Benchmark for Hf2Pd (I4/mmm)

Lattice constant a
- calculated, PBE: 3.286 Å
- calculated, r2SCAN: 3.268 Å
- calculated, PBEsol: 3.255 Å
- experiment: 3.251 Å (C11b)

Volume
- calculated, SevenNet-0 (machine-learned potential): 19.57 Å³/atom
- calculated, PBE: 19.59 Å³/atom
- calculated, RPBE: 20.05 Å³/atom
- calculated, optB88-vdW: 19.47 Å³/atom
- calculated, HSE06: 19.49 Å³/atom
- calculated, r2SCAN: 19.27 Å³/atom
- calculated, CHGNet 0.3.0 (machine-learned potential): 19.63 Å³/atom
- calculated, PET-OMAD-S (machine-learned potential): 18.89 Å³/atom
- calculated, r²SCAN-L: 19.37 Å³/atom
- calculated, r²SCAN+rVV10: 19.01 Å³/atom
- calculated, revPBE: 19.96 Å³/atom
- calculated, PET-MAD-S 1.6 (machine-learned potential): 19.25 Å³/atom
- calculated, LDA: 18.26 Å³/atom
- calculated, PBEsol: 18.81 Å³/atom
- experiment: 19.48 Å³/atom (diffraction)

Lattice constant c
- calculated, r2SCAN: 10.8 Å
- calculated, PBEsol: 10.63 Å
- calculated, PBE: 10.81 Å
- experiment: 11.061 Å (X-ray powder diffraction)